Computed values

## Pd4InGaAl4 (space group C2/m), -1% uniaxial strain parallel to [001]
r²SCAN results
atomic volume: 16.7 Å^3/atom

## CdAlPS (space group R3m)
GGA-PBEsol results
calculated lowest direct band-gap energy E_dir: 1.788 eV

## Cd8S6SeTe (space group R3m)
r2SCAN50 results
calculated lowest direct band-gap energy E_dir: 2.812 eV

## Sc2CuGa3 (space group P3m1)
r²SCAN results
calculated density: 5.841 g cm⁻³
average nearest-neighbor distance: 2.597 Å
lattice parameter a: 4.216 Å
c: 6.696 Å
mean distance d_avg of the 10 nearest atoms from the Cu site: 2.757 Å

## AlB5N6 (space group R3)
GAM results
atomic volume: 6.7 Å^3/atom

## IrNiCu (space group P3m1)
optB88-vdW results
atomic volume: 12.8 Å^3/atom

## ScWO4 (space group Cmmm)
r²SCAN results
atomic volume: 11.6 Å^3/atom

## SrZnO2 (space group Pnma)
HSE results
softest optical mode frequency at q = 0 (negative if unstable): 44.36 cm⁻¹

## calcium fluoride (space group P4_2/mnm)
GGA-PBEsol results
bulk elastic modulus: 70 GPa
lab value: CaF2 (fluorite, Fm-3m): bulk modulus 86.4 GPa (isotropic polycrystalline average)

## Ti6Al2InN3 (space group C2/m)
DFT-LDA results
remark: doubtful: it includes the strain energy of another functional's geometry
energy of mixing ΔE_mix (reference states: Ti2InN and Ti2AlN, both in space group R-3m): 1.841 meV/atom

## coloradoite (mercury telluride), under uniaxial strain of +3% in the [111] direction, other dimensions fixed
HSE results
calculated electronic band gap: 0.00 eV
lab value: unstrained HgTe (F-43m): band gap 0 eV (a semimetal, at an unstated temperature)

## layered hexagonal MgMoN2, biaxially strained by +3% in the (10-10) plane
r²SCAN results
c: 10.84 Å
calculated density: 6.090 g cm⁻³
average nearest-neighbor distance: 2.125 Å
shortest center-to-vertex distance in the Mg coordination polyhedron: 2.172 Å
maximum first-shell Mg–neighbour separation r_max: 2.215 Å
perpendicular strain ε⊥ along the (10-10) normal: -1.231 %
lab value: unstrained MgMoN2 (P63/mmc): c = 10.472 Å (powder XRD)

## CoNiCuAl3 (space group Amm2)
MACE-MPA-0 (machine-learned potential) results
GH: 54.58 GPa
VRH Young's modulus: 144.5 GPa
νH: 0.324
isotropic aggregate VP: 6.011 km/s
transverse sound velocity vt of the polycrystalline aggregate: 3.067 km/s
θD from elastic constants: 440.8 K

## MgBeZn2Se4 (space group R3m)
GGA-PBEsol results
heat of formation: -0.79 eV per atom

## Mg2LaYPd2Si4 (space group C222)
GGA-PBEsol results
heat of formation: -0.79 eV per atom

## tetradymite Bi2Te2S
r2SCAN+rVV10+SOC results
atomic volume: 31.7 Å^3/atom
lab value: volume 32.48 Å³/atom (diffraction)

## rubidium iodate (space group Pmn2_1), keeping the CsIO3 lattice
evGW0@r2SCAN results
onset of the high-absorption region (α ≥ 10/μm): 5.322 eV
reflectance at 589 nm: 9.001 %
refractive index at a wavelength of 589 nm: 1.857
extinction coefficient at 589 nm: 0.000
refractive index at a wavelength of 193 nm: 2.157
extinction coefficient at 193 nm: 0.811

## Cu3Ag3Al2 (space group P-62m)
EAM (force field) results
GH: 17.71 GPa
VRH Young's modulus: 49.97 GPa
elastic stiffness coefficient c11: 109.2 GPa
elastic stiffness coefficient c12: 90.63 GPa
elastic stiffness coefficient c13: 69.48 GPa
elastic stiffness coefficient c33: 172.1 GPa

## Na2HOBr (space group P21/m)
r2SCAN+D4 results
atomic volume: 16.4 Å^3/atom

## TiNbAl6 (space group P4/mmm)
HSE results
elastic stiffness coefficient c33: 265.3 GPa
elastic stiffness coefficient c44: 111.3 GPa
νH: 0.167
isotropic aggregate VP: 8.188 km/s
transverse sound velocity vt of the polycrystalline aggregate: 5.178 km/s
θD from elastic constants: 677.3 K

## CdHg2ZnS4 (space group I-42m)
GGA-PBEsol results
calculated electronic band gap: 0.34 eV

## Pb3CdS4 (space group Pmmm)
GGA-PBEsol results
bulk elastic modulus: 64 GPa

## SrMg3SnN4 (space group Cm), biaxially strained by +2.25% in the (001) plane
GGA-PBEsol results
calculated electronic band gap: 1.00 eV

## fluorite-type platinum dialuminide (space group Fm-3m), sheared by +1.12% between the [001] and [110] axes
GGA-PBEsol results
electronic density of states near the Fermi level (within about 0.2 eV): 0.394 states/eV per atom
average vF: 9.911 10⁵ m/s
E(ε) − E(0): 0.354 meV/atom
tangential stress: 0.575 GPa